[PET-MAD-S 1.6 (machine-learned potential)] Cd3PAs (space group Cmme, #67): G_Hill = 19.98 GPa, aggregate Young's modulus Y (VRH) = 53.68 GPa
[GFN1-xTB (tight binding)] CoPtNi2Si4 (space group P2_1/m, #11) (remark: doubtful: it relaxed to a cell whose proportions differ from the given one's by over 8%): G_Hill = 43.12 GPa, aggregate Young's modulus Y (VRH) = 115.8 GPa, Poisson's ratio from the Hill-averaged bulk and shear moduli = 0.343, longitudinal sound velocity vl (polycrystalline) = 5.013 km/s, transverse acoustic velocity vT in polycrystalline form = 2.449 km/s, Debye temperature (elastic) = 340.1 K
[SevenNet-0 (machine-learned potential)] W8CoCuSi2 (space group P422): G_Hill = 64.02 GPa, aggregate Young's modulus Y (VRH) = 179.2 GPa, c11 = 398.2 GPa, c12 = 305.4 GPa, c13 = 237.9 GPa, c33 = 344.6 GPa
[SevenNet-0 (machine-learned potential)] In2Ga3AlP6 (space group P3m1): G_Hill = 28.68 GPa, aggregate Young's modulus Y (VRH) = 75.46 GPa, c11 = 108.4 GPa, c12 = 50.08 GPa, c13 = 43.88 GPa, c33 = 122.0 GPa
[MACE-MPA-0 (machine-learned potential)] NiAgCu2 (space group R-3m, #166): G_Hill = 44.02 GPa, aggregate Young's modulus Y (VRH) = 118.0 GPa, c11 = 200.1 GPa, c12 = 96.79 GPa, c13 = 76.83 GPa, c33 = 207.7 GPa
[vdW-DF-cx] rock-salt lead(II) selenide: G_Hill = 29.25 GPa, aggregate Young's modulus Y (VRH) = 73.80 GPa, c11 = 134.9 GPa, c12 = 9.91 GPa, c44 = 16.61 GPa; vs measured: shear modulus = 26.2 GPa (isotropic average of measured elastic constants), Young's modulus = 64.3 GPa (polycrystal, resonant ultrasound spectroscopy), C11 = 123.7 GPa (300 K), C12 = 19.3 GPa (300 K), C44 = 16.42 GPa (rock salt, 195.8 K)
[rigid-ion Morse (force field)] ZrGeSi2O8 (space group C2, #5): G_Hill = 12.37 GPa, aggregate Young's modulus Y (VRH) = 16.52 GPa, Poisson's ratio from the Hill-averaged bulk and shear moduli = -0.333, longitudinal sound velocity vl (polycrystalline) = 2.574 km/s, transverse acoustic velocity vT in polycrystalline form = 2.035 km/s, Debye temperature (elastic) = 255.1 K
[GGA-PBEsol] SrAlSiH (space group P3m1, #156): G_Hill = 43.02 GPa, aggregate Young's modulus Y (VRH) = 102.3 GPa, c11 = 151.0 GPa, c12 = 42.60 GPa, c13 = 25.37 GPa
[SevenNet-l3i5 (machine-learned potential)] tantalum arsenide (space group P6_3mc, #186): G_Hill = 33.41 GPa, aggregate Young's modulus Y (VRH) = 93.75 GPa, total-energy difference E − E_I41md = 554.6 meV/atom, Poisson's ratio from the Hill-averaged bulk and shear moduli = 0.403, longitudinal sound velocity vl (polycrystalline) = 4.474 km/s, transverse acoustic velocity vT in polycrystalline form = 1.803 km/s
[SevenNet-l3i5 (machine-learned potential)] CdSnAl4O8 (space group F-43m, #216): G_Hill = 36.20 GPa, aggregate Young's modulus Y (VRH) = 101.3 GPa, c11 = 224.0 GPa, c12 = 137.5 GPa, c44 = 32.13 GPa
[PET-OMat-S (machine-learned potential)] Ba3Fe2O6 (space group I4/mmm): G_Hill = 44.99 GPa, aggregate Young's modulus Y (VRH) = 116.0 GPa, c11 = 139.2 GPa, c12 = 94.44 GPa, c13 = 51.62 GPa, c33 = 152.4 GPa
[DFT-LDA] rock-salt indium(III) nitride: G_Hill = 109.1 GPa, aggregate Young's modulus Y (VRH) = 272.4 GPa, c11 = 299.7 GPa, c12 = 121.2 GPa, c44 = 124.8 GPa, Poisson's ratio from the Hill-averaged bulk and shear moduli = 0.249
[EAM (force field)] PdFe (space group R-3m, #166): G_Hill = 52.84 GPa, aggregate Young's modulus Y (VRH) = 143.8 GPa, c11 = 269.6 GPa, c12 = 135.7 GPa, c13 = 113.7 GPa, c33 = 282.3 GPa
[PET-MAD-S 1.6 (machine-learned potential)] Cd3ZnSe4 (space group Cm, #8): G_Hill = 17.60 GPa, aggregate Young's modulus Y (VRH) = 47.30 GPa
[MACE-MPA-0+D3(BJ) (machine-learned potential)] Ga3ScO6 (space group R-3, #148): G_Hill = 79.76 GPa, aggregate Young's modulus Y (VRH) = 210.5 GPa, maximum phonon frequency at Γ (simulation cell) = 673.8 cm-1, configurational energy relative to the ordered R3 structure containing 50% unlike pairs = 0.774 meV/atom, Poisson's ratio from the Hill-averaged bulk and shear moduli = 0.320, longitudinal sound velocity vl (polycrystalline) = 7.299 km/s
[PET-MAD-S 1.6 (machine-learned potential)] K5AgTe3 (space group P-62m, #189): G_Hill = 2.87 GPa, aggregate Young's modulus Y (VRH) = 7.90 GPa, c11 = 24.65 GPa, c12 = 17.26 GPa, c13 = 0.14 GPa, c33 = 18.28 GPa